Computed values

| Crystal | Symmetry | Functional | Average volume per atom [Å³/atom] | expt. |
|---|---|---|---|---|
| ZnPo | F-43m | DFT-HSE06 | 32.1 | volume 31.39 Å³/atom (diffraction) |
| Ga8GeO14 | Pmc2_1 | DFT-r2SCAN | 12.8 | - |